Calculated properties

HfTiSe₃Te (No. 11) / LDA / calculated band gap 0.0 eV
Pd₃Pt₂NiGe₃ (No. 6) / PBEsol / calculated band gap 0.0 eV
CuVOTe (P4/nmm) / r2SCAN / calculated band gap 0.0 eV
YSc₂N₃ (No. 12) / GLLB-SC / calculated band gap 1.3 eV
TeSe (P4/mmm) / r2SCAN / calculated band gap 0.0 eV; vs expt.: Se0.5Te0.5 (alloy, P3121): optical gap 0.75 eV (approximate, nominal composition, optical absorption)
ordered Hf₀.₇₅Zr₀.₂₅O₂ (No. 1), biaxially strained by -0.75% in the (001) plane / HSE06@PBE / calculated band gap 6.1 eV
Sn₂As₂O₇ (No. 14) / HSE06@PBE / calculated band gap 3.3 eV
ceria (CeO2) (Fm-3m), +2% uniaxial strain along [110] / PBE+D3(BJ)+SOC / calculated band gap 1.7 eV; vs expt.: unstrained CeO2 (fluorite, Fm-3m): band gap 3.2 eV (single crystal, UV-visible absorption)
ordered KCl₀.₅Br₀.₅ (No. 166), ε_[112̄0] = -1.5%, uniaxial / HSE06@PBE / calculated band gap 5.6 eV
NbMoCSi (No. 156), P3m1 atomic arrangement with 57% mixed pairs / AM05 / calculated band gap 0.0 eV
InCl₃, freestanding sheet / HSE06 / calculated band gap 5.5 eV
HfW₂TiO₈ (No. 6), under an applied pressure of 8 GPa / PBEsol / calculated band gap 0.0 eV
Li4OI2, sheet, +0.75% biaxial strain in its plane / LDA / calculated band gap 4.4 eV
NaAu₃S₂ (No. 227) / HSE06@PBE / calculated band gap 0.9 eV
NaAgIBr (No. 160) / WC / calculated band gap 1.8 eV
ordered LiCl₀.₈Br₀.₂ (No. 71) / vdW-DF-cx / calculated band gap 5.7 eV